Computed values

Task: estimate the DFT-r2SCAN result for U2O3(PO4)2 (space group I4/mmm).
Answer: mean atomic volume 19 Å³/atom

Q: What does DFT-r2SCAN give for ordered Hf0.5Zr0.5Ir3 (space group P4/mmm)?
A: The mean atomic volume is 15 Å³/atom.

Q: What does r2SCAN+rVV10 give for WO2Cl2 (space group Fmm2)?
A: The mean atomic volume is 21 Å³/atom.

Q: What does DFT-HSE06 give for KMoO3 (space group Pm-3m)?
A: The mean atomic volume is 12 Å³/atom.

When Cr2SiO4 (Fddd) is measured, the volume is 10.89 Å³/atom (diffraction).
Task: estimate the DFT-HSE06 result for chromium(II) orthosilicate (Cr2SiO4) (space group Fddd).
Answer: mean atomic volume 11 Å³/atom

Task: estimate the DFT-r2SCAN result for VBN2 (space group C2/m).
Answer: mean atomic volume 10 Å³/atom

Experiment gives Na3AsS3 (P213) a volume of 22.45 Å³/atom (diffraction).
Task: estimate the r2SCAN+rVV10 result for sodium thioarsenite (Na3AsS3) (space group R3c).
Answer: mean atomic volume 22 Å³/atom

Task: estimate the r2SCAN+rVV10 result for Cs3Ag3Bi2 (space group P-3m1).
Answer: mean atomic volume 40 Å³/atom

When TlPbI3 (Cmcm) is measured, the volume is 40.81 Å³/atom (diffraction).
Task: estimate the HSEsol result for thallium lead iodide (TlPbI3) (space group Cmcm).
Answer: mean atomic volume 40 Å³/atom

Task: estimate the DFT-r2SCAN result for ScCoH6 (space group F-43m).
Answer: mean atomic volume 8 Å³/atom

Q: What does DFT-r2SCAN give for V2WB2P2 (space group P6_3/mmc)?
A: The mean atomic volume is 11 Å³/atom.

Task: estimate the r2SCAN+rVV10 result for CsTaSe3 (space group P6_3/mmc).
Answer: mean atomic volume 30 Å³/atom

In the lab, MgP4 (P21/c) shows a volume of 19.46 Å³/atom (diffraction).
Task: estimate the DFT-r2SCAN result for magnesium tetraphosphide (MgP4) (space group C2/c).
Answer: mean atomic volume 20 Å³/atom

In the lab, CsH2PO4 (P21) shows a volume of 14.64 Å³/atom (diffraction).
Q: What does DFT-r2SCAN give for CsH2PO4 (space group P21)?
A: The mean atomic volume is 15 Å³/atom.

Q: What does DFT-PBE give for Hf2GeN2S2 (space group R-3m)?
A: The mean atomic volume is 16 Å³/atom.

Q: What does r2SCAN+rVV10 give for RbAgPo (space group Pnma)?
A: The mean atomic volume is 32 Å³/atom.

Experiment gives CsAsF4 (P21) a volume of 21.10 Å³/atom (diffraction).
Task: estimate the DFT-r2SCAN result for cesium tetrafluoroarsenate(III) (CsAsF4) (space group P2_1).
Answer: mean atomic volume 20 Å³/atom

Task: estimate the DFT-r2SCAN result for K2BaOsO6 (space group R-3).
Answer: mean atomic volume 17 Å³/atom

As measured, SnO (P4/nmm) has a volume of 18.13 Å³/atom (296 K, diffraction).
Task: estimate the r2SCAN+rVV10 result for tin monoxide (SnO) (space group Pca2_1).
Answer: mean atomic volume 19 Å³/atom

Task: estimate the r2SCAN+rVV10 result for Ni2TiS3 (space group P6_3/mmc).
Answer: mean atomic volume 14 Å³/atom

In the lab, Li2MnF6 (P-3m1) shows a volume of 10.44 Å³/atom (diffraction).
Task: estimate the DFT-r2SCAN result for lithium hexafluoromanganate(IV) (Li2MnF6) (space group P6_222).
Answer: mean atomic volume 24 Å³/atom

Task: estimate the r2SCAN+U result for NaFePdF6 (space group R3).
Answer: mean atomic volume 14 Å³/atom

Task: estimate the DFT-r2SCAN result for IrO(OH) (space group Pmn21).
Answer: mean atomic volume 8 Å³/atom

Q: What does DFT-r2SCAN give for Ru2ZrIn (space group Fm-3m)?
A: The mean atomic volume is 17 Å³/atom.

Task: estimate the r2SCAN+rVV10 result for Tl3SF (space group Pnma).
Answer: mean atomic volume 26 Å³/atom

Task: estimate the DFT-r2SCAN result for GdAuSi (space group P6_3/mmc).
Answer: mean atomic volume 21 Å³/atom

Task: estimate the r2SCAN+rVV10 result for Hf4Sn3Te3S8 (space group P3).
Answer: mean atomic volume 29 Å³/atom

Task: estimate the DFT-r2SCAN result for U2Mn (space group P6/mmm).
Answer: mean atomic volume 17 Å³/atom

Q: What does r2SCAN+rVV10 give for KInBr2 (space group Pnma)?
A: The mean atomic volume is 33 Å³/atom.

Q: What does r2SCAN+rVV10 give for RbYMg2S4 (space group R-3m)?
A: The mean atomic volume is 25 Å³/atom.

Task: estimate the DFT-PBE result for BaPdSe (space group P6_3/mmc).
Answer: mean atomic volume 26 Å³/atom

Task: estimate the DFT-r2SCAN result for ScMgAl2 (space group Fm-3m).
Answer: mean atomic volume 19 Å³/atom